Computed values

We ran r2SCAN meta-GGA on ScAlN2 (C2/m) and found that its cell parameter a is 15.76 Å, its unit cell dimension b is 3.032 Å and its lattice constant c is 5.287 Å.

We ran DFT (PBEsol) on a (100)-oriented surface of tetragonal B2CLuNi2 (I4/mmm) (slab thickness = 6.9 Å) and found that its work function is 4.39 eV.

When orthorhombic BGaPSb (I212121) is calculated with DFT (PBE), the enthalpy of formation is 0.07 eV atom⁻¹.

We ran PET-OMat-S+D3(BJ) (machine-learned potential) on a (11-20)-oriented surface of trigonal In3P2Sb (P3m1) (slab thickness = 4.4 Å) and found that its specific surface energy is 0.54 J/m².

We ran DFT (PBEsol) on cubic CoIn (Pm-3m) and found that its D(E) averaged from about 0.2 eV below to about 0.2 eV above EF is 0.685 states/eV per atom, its average Fermi velocity is 3.373 10⁵ m/s, its spin polarisation of the electronic states near the Fermi level is 31.41 % and its largest on-site spin moment is 0.348 μ_B.

We ran r2SCAN meta-GGA on a Hg-for-Mg substitution in tetragonal Al5Mg2 (I4/mmm) (1/10 substitution) and found that its D(E) averaged from about 0.4 eV below to about 0.4 eV above EF is 0.350 states/eV per atom.

We ran DFT (PBE) on a (11-20) thin film of ordered Mg0.5Zn0.5O (≈8-Å-thick layer, film plane {110} in the underlying cubic frame, outermost Mg exchanged for Ge) and found that its calculated band gap Eg is 2.24 eV.

We ran DFT (PBEsol) on an ultrathin sheet of Bi2Sb2Se3Te3 and found that its calculated band gap Eg is 0.83 eV.

We ran DFT (PBEsol) on orthorhombic ordered Zr0.5Ti0.5Sn (Pmn21) (remark: without LO-TO splitting) and found that its highest phonon wavenumber at q = 0 (without LO–TO splitting) is 247 cm-1.

We ran MACE-MPA-0+D3(BJ) (machine-learned potential) on monoclinic S3Se3Sn2Zr (Cm) and found that its min. optical phonon freq. at Γ (imag. as negative) is 47.69 cm-1.

When an ultrathin sheet of monoclinic In6SSe5 (Cm) (layer count 1) is calculated with PBE+D3(BJ) (remark: doubtful), the E_vac − E_VBM is 6.02 eV.

When orthorhombic N3NbTa2 (Ima2) is calculated with DFT-LDA, the cell parameter a is 5.750 Å, the unit cell dimension b is 8.930 Å, the lattice constant c is 5.158 Å, the theoretical density is 12.46 g/cm3, the ⟨dNN⟩ is 2.062 Å and the smallest interatomic separation is 2.021 Å.

We ran PW91 on a (110)-oriented surface of CsCl-type AlRu (slab thickness = 12.6 Å) and found that its work function is 4.75 eV.

When a Ca-for-Ba substitution in cotunnite-type BaH2 (1/8 substitution) is calculated with r2SCAN meta-GGA, the energy of substitution is 0.27 eV.

We ran DFT (PBE) on a (110)-oriented surface of cubic TeZn (F-43m) (slab thickness = 8.7 Å) and found that its calculated minimum direct band gap is 1.750 eV. In the lab, bulk TeZn (F-43m) shows a band gap of 2.29 eV (298 K).

We ran HSE06@PBE on a (100)-oriented surface of orthorhombic AlO2Rb (Pna21) (slab thickness = 8.5 Å) and found that its E_vac − E_VBM is 4.40 eV.

When a (100)-oriented surface of tetragonal HfO8Ti2Zr (I-4m2) (slab thickness = 10.2 Å) is calculated with DFT (PBEsol), the EA is 4.11 eV.

When a (010)-oriented surface of orthorhombic BiISe (Pnma) (slab thickness = 8.4 Å) is calculated with DFT (PBE), the ⟨dNN⟩ is 2.802 Å, the height difference between the highest and lowest nuclei in the film is 7.125 Å and the smallest interatomic separation is 2.665 Å.

When orthorhombic Al4B4N3P5 (Imm2) is calculated with DFT-LDA (remark: doubtful: it includes the strain energy of another functional's geometry), the ΔH_mix relative to AlBN2 (Imm2) and AlBP2 (Imm2) is 110.1 meV atom⁻¹.

When B1 CHf is calculated with DFT-LDA, the D(E) averaged from about 0.4 eV below to about 0.4 eV above EF is 0.141 states/eV per atom.

When Ba2Ca2Hf3TiO12 (P-4) is calculated with DFT-LDA, the calculated band gap Eg is 2.74 eV.

We ran PBE+D3(BJ) on an ultrathin sheet of monoclinic Br2Cr (C2/m) (layer count 1) (remark: not the ground state) and found that its ⟨dNN⟩ is 2.529 Å, its height difference Δz between the highest and lowest atoms is 3.047 Å, its cell parameter a is 3.618 Å and its unit cell dimension b is 7.055 Å.

We ran PET-MAD-S 1.6 (machine-learned potential) on the (110) surface of In (Im-3m) (16.2 Å film) and found that its specific surface energy is 0.34 J/m². In the lab, In (I4/mmm) shows a mean surface energy of 0.63 J/m² (generally measured just below the melting point).

We ran optB88-vdW on a (001)-oriented surface of rock-salt BrTl (Fm-3m) (slab thickness = 10.2 Å) and found that its EA is 3.10 eV.

We ran PBE+D3(BJ) on CuAl2S4 (R3m) and found that its enthalpy of formation is -0.83 eV atom⁻¹.

We ran HSE06@PBE on neutral antisite As on the Al sublattice in tetragonal ordered Ga0.75Al0.25As (I-42m) (periodic cell with 40 atoms) and found that its calculated maximum gap around the Fermi energy is 0.699 eV and its calculated energy separation between the highest filled and lowest empty states is 0.593 eV. Experiment gives Ga0.75Al0.25As (alloy, F-43m) a band gap of 1.81 eV (film, 300 K, direct, reflectivity).

We ran DFT (PBEsol) on SnPtS4 (Imma) and found that its atomic volume is 21.9 Å^3/atom.

We ran HSE06 hybrid DFT on an ultrathin sheet of S2Sn and found that its calculated maximum gap around the Fermi energy is 2.393 eV and its calculated energy separation between the highest filled and lowest empty states is 2.393 eV.

We ran DFT (PBE) on the (100) surface of MoGe2 (Pnma) (9.5 Å film) and found that its D(E) averaged from about 0.2 eV below to about 0.2 eV above EF is 0.568 states/eV per atom.

We ran MACE-MPA-0 (machine-learned potential) on triclinic GeN8Si2SnZn4 (P1) and found that its atomic volume is 11.7 Å^3/atom.

When rhombohedral AlAsInSb (R3m) is calculated with PET-OMat-S (machine-learned potential), the atomic volume is 29.8 Å^3/atom.

When a (100) thin film of Ga2Ta3 (thickness ≈ 10 Å, Pb substituted for the outermost Ga) is calculated with DFT-LDA, the work function is 4.37 eV.